crystal & symmetry & system & lab value & method & remark & result \\
\hline
In1 Sb3 & R-3m, #166 & - & - & r²SCAN+rVV10 & - & volumetric mass density 6.81 g/cm³; energy above the lowest-energy combination of other phases 76 meV atom⁻¹; crystal binding energy relative to isolated atoms 2.78 eV atom⁻¹; DOS at the Fermi level 0.43 per eV per atom \\
NiFeCrS4 & Imma & - & - & r2SCAN & - & total magnetic moment per atom 0.00 μB per atom \\
Cu1 F1 Mn1 O5 W1 & Pna2₁, #33 & - & - & r²SCAN+U & - & cell volume per atom 10.9 Å³ per atom \\
Al7 Co8 V1 & Pm-3m, #221 & - & - & r2SCAN & - & bulk modulus K 182 GPa \\
LaTi3O6 & C2/c & - & - & r²SCAN+U & - & ΔEf -3.34 eV atom⁻¹ \\
FeGaGe2 & Cmcm & - & - & r2SCAN & - & cell volume per atom 18.5 Å³ per atom \\
Al3 Bi1 Te6 & P-31c, #163 & - & - & r²SCAN+rVV10 & - & total magnetic moment per atom 0.00 μB per atom \\
Fe2S3 & Cmc21 & - & - & r²SCAN+rVV10 & - & maximum local magnetic moment 3.31 μ_B; saturation magnetization 0.00 T; lowest energy among non-FM spin configurations, referenced to FM -572.7 meV per magnetic atom \\
Ge1 O4 Sn2 & P2/c, #13 & - & - & r²SCAN+rVV10 & - & volumetric mass density 5.91 g/cm³; energy above the lowest-energy combination of other phases 70 meV atom⁻¹; crystal binding energy relative to isolated atoms 4.80 eV atom⁻¹ \\
Au2 In1 Se5 Y1 & P2₁/m, #11 & - & - & r²SCAN+rVV10 & - & cell volume per atom 27.4 Å³ per atom \\
Nb2W3Mo4 & P-3m1 & - & - & anisotropic Eliashberg theory in r²SCAN & - & superconducting transition temperature from anisotropic Eliashberg theory with the r2SCAN functional 0.0 K \\
Hf1 Na2 S3 & C2/m, #12 & - & - & HSE06 & - & cell volume per atom 20.9 Å³ per atom \\
Co1 Ni5 Si3 & Pnma, #62 & - & - & r2SCAN & - & ΔEf -0.49 eV atom⁻¹ \\
Al1 Fe1 Ga1 In1 O6 & P3m1, #156 & - & - & r²SCAN+U & - & total magnetic moment per atom 0.00 μB per atom \\
C1 K1 N1 & P6₃mc, #186 & - & - & DD-RSH-CAM & - & theoretical DD-RSH-CAM direct–fundamental gap difference Eg,dir − Eg 0.00 eV \\
Cs1 I3 Sr1 & Pnma, #62 & - & - & r2SCAN & - & cell volume per atom 48.1 Å³ per atom \\
LiGd4H3Br8 & Pm & - & - & r2SCAN & - & cell volume per atom 23.5 Å³ per atom \\
Ga1 La1 Mo1 & Pmmn, #59 & - & - & r2SCAN & - & cell volume per atom 24.0 Å³ per atom \\
W2MoO7 & P-1 & - & - & r²SCAN+U+rVV10 & - & maximum local magnetic moment 1.73 μ_B; saturation magnetization 0.40 T; lowest energy among non-FM spin configurations, referenced to FM 7 meV per magnetic atom \\
SrFe4Si2P2 & I4/mmm & - & - & r2SCAN & - & volumetric mass density 5.76 g/cm³; energy above the lowest-energy combination of other phases 378 meV atom⁻¹; crystal binding energy relative to isolated atoms 4.25 eV atom⁻¹; DOS at the Fermi level 0.34 per eV per atom \\
Cr4 La1 N4 & I4/m, #87 & - & - & r2SCAN & - & cell volume per atom 11.2 Å³ per atom \\
Cu1 Ni1 Si2 V2 & Pmn2₁, #31 & (100) surface plane & - & r2SCAN & - & electron work function 4.50 eV \\
Fe2 Mn1 O4 & R3m, #160 & - & Fe2 Mn1 O4 (Fd-3m): volume 10.96 Å³/atom (diffraction) & r²SCAN+U+rVV10 & - & cell volume per atom 11.5 Å³ per atom \\
Al1 Ba1 Na1 O6 W1 & F-43m, #216 & - & - & a learned potential, on a structure that the potential relaxed and DFT didn't & - & mean atomic volume of the structure optimised with a machine-learned potential and not with DFT 11.48 Å³ per atom; E_f (MLIP energy and geometry, not DFT-relaxed) -2.808 eV atom⁻¹; MLP-predicted formation energy with respect to competing phases for a structure relaxed by the MLP only, without DFT 81 meV atom⁻¹ \\
In1 N3 Si1 Sn1 & Pm, #6 & - & - & r²SCAN+rVV10 & - & total magnetic moment per atom 0.00 μB per atom \\
RbN & Immm & - & - & r2SCAN & - & ΔEf -0.07 eV atom⁻¹ \\
Ga2 Ni2 O5 & I2₁2₁2₁, #24 & - & - & r²SCAN+U & the magnetic order is undecided & maximum local magnetic moment 1.70 μ_B; saturation magnetization 0.00 T; lowest energy among non-FM spin configurations, referenced to FM -43 meV per magnetic atom \\
Mn1 S2 & I-42d, #122 & - & Mn1 S2 (hauerite, Pa-3): density 3.46 g/cm³ (from specific gravity) & r²SCAN+rVV10 & - & volumetric mass density 3.10 g/cm³; energy above the lowest-energy combination of other phases 409 meV atom⁻¹; crystal binding energy relative to isolated atoms 3.60 eV atom⁻¹; DOS at the Fermi level 0.39 per eV per atom \\
B4 Be4 H21 Li1 & P-4, #81 & (201) surface plane & - & r2SCAN & perhaps lowered by a distortion & surface energy σ 0.09 J/m2 \\
Fe1 Hf2 In1 O6 & P-1, #2 & - & - & r²SCAN+U & - & maximum local magnetic moment 3.46 μ_B; saturation magnetization 0.00 T; lowest energy among non-FM spin configurations, referenced to FM -1 meV per magnetic atom \\
Cu2Co3O4 & I-42m & - & - & r²SCAN+U & - & ΔEf -0.89 eV atom⁻¹ \\
As8 Ca8 Li1 Na7 & F-43m, #216 & - & - & HSE06 & - & theoretical SOC-corrected band gap 2.30 eV; volumetric mass density 2.75 g/cm³; energy above the lowest-energy combination of other phases 25 meV atom⁻¹ \\